Task: estimate the LDA result for diamond cubic Si (Fd-3m).
Answer: cell volume per atom 19.7 Å³ per atom
Measurements on Si (Fd-3m) find a volume of 20.02 Å³/atom (diffraction).

Q: What does GGA-PBE give for MnSe (#194) (remark: not the ground state)?
A: The net magnetization is 2.03 μ_B/atom.